First-principles data

| Formula | Symmetry | lab value | Method | Average volume per atom [A^3/atom] |
|---|---|---|---|---|
| AgAsSe2 | No. 166 | volume 22.54 Å³/atom (diffraction) | r2SCAN+D3 | 21.0 |